DFT results

r²SCAN run on Li2HgSiSe2Te2 [Fmm2], +2.4% shear strain between [010] and [100] (remark: without LO-TO splitting) finished: ω_max(Γ) = 403 1/cm
BLYP run on intermetallic Ta2CrIr [P4/mmm] (remark: without LO-TO splitting) finished: ω_max(Γ) = 259 1/cm
PET-OMAD-S (machine-learned potential) run on ScInN2 [Amm2] (remark: without LO-TO splitting) finished: ω_max(Γ) = 564 1/cm
PET-OMAD-S (machine-learned potential) run on sodalite-type magnesium monoxide (remark: without LO-TO splitting) finished: ω_max(Γ) = 677 1/cm; vs observed: MgO (rocksalt, Fm-3m): highest zone-centre phonon 396 cm⁻¹ (single crystal, 300 K, infrared spectroscopic ellipsometry)
PET-MAD-S 1.6 (machine-learned potential) run on In4Al2AsBi5 [P3m1] (remark: without LO-TO splitting) finished: ω_max(Γ) = 285 1/cm
PET-OMat-S (machine-learned potential) run on dinickel orthosilicate (Ni2SiO4) [Fd-3m], (111)-plane biaxial strain: +1.5% (remark: without LO-TO splitting) finished: ω_max(Γ) = 790 1/cm; vs observed: unstrained Ni2SiO4 (spinel, Fd-3m): highest zone-centre phonon 849 cm⁻¹ (Raman)
r2SCAN+D3(BJ) run on ZrNbS2Te2 [Cm] (remark: without LO-TO splitting) finished: ω_max(Γ) = 333 1/cm
r²SCAN run on ScIn2GaN4 [C2/m], +1.5% biaxial strain in the (010) plane (remark: without LO-TO splitting) finished: ω_max(Γ) = 602 1/cm
PBEsol run on BaZrS3 [Pm-3m] (remark: without LO-TO splitting) finished: ω_max(Γ) = 340 1/cm
r²SCAN run on V2Pt3 [I4/mmm] (remark: without LO-TO splitting) finished: ω_max(Γ) = 315 1/cm
PBEsol run on Ga3SbNAs3 [Amm2] (remark: without LO-TO splitting) finished: ω_max(Γ) = 492 1/cm
revPBE0 run on calcium hafnium oxide (Ca3Hf2O7) [I4/mmm] (remark: without LO-TO splitting) finished: ω_max(Γ) = 785 1/cm
HSE06 run on intermetallic SrLaPt2Zn2 [P-3m1] (remark: without LO-TO splitting) finished: ω_max(Γ) = 185 1/cm
PBEsol run on intermetallic LaRhPdAu [Pmmm] (remark: without LO-TO splitting) finished: ω_max(Γ) = 165 1/cm
r²SCAN run on GaIn3S4Te2 [Cm] (remark: without LO-TO splitting) finished: ω_max(Γ) = 382 1/cm
PBEsol run on intermetallic BaMgIn3 [I-4m2] (remark: without LO-TO splitting) finished: ω_max(Γ) = 197 1/cm
HSE06 run on Ta3As [Pm-3n], on the lattice of V3As (remark: without LO-TO splitting) finished: ω_max(Γ) = 362 1/cm
r2SCAN+D3(BJ) run on ReTiS3Se [P3m1] (remark: without LO-TO splitting) finished: ω_max(Γ) = 416 1/cm
PBEsol run on barium iron bismuth oxide (Ba3FeBi2O9) [P-3m1], [11-20]–[1-100] shear strain: +4.5% (remark: without LO-TO splitting) finished: ω_max(Γ) = 550 1/cm
MACE-MPA-0 (machine-learned potential) run on intermetallic VRh3 [Pm-3m], +1.5% uniaxial strain parallel to [111] (remark: without LO-TO splitting) finished: ω_max(Γ) = 206 1/cm
PBEsol run on nickel(II) metavanadate (NiV2O6) [C2/m] (remark: without LO-TO splitting) finished: ω_max(Γ) = 962 1/cm
PBEsol run on magnesium zinc selenide (Mg3ZnSe4) [R-3m] (remark: without LO-TO splitting) finished: ω_max(Γ) = 327 1/cm
HISS+SOC run on nickel copper telluride (NiCuTe) [F-43m], under biaxial strain of -3% in the (001) plane, other dimensions fixed (remark: without LO-TO splitting) finished: ω_max(Γ) = 257 1/cm
PBEsol run on intermetallic Fe5Al3 [Im-3m] (remark: without LO-TO splitting) finished: ω_max(Γ) = 429 1/cm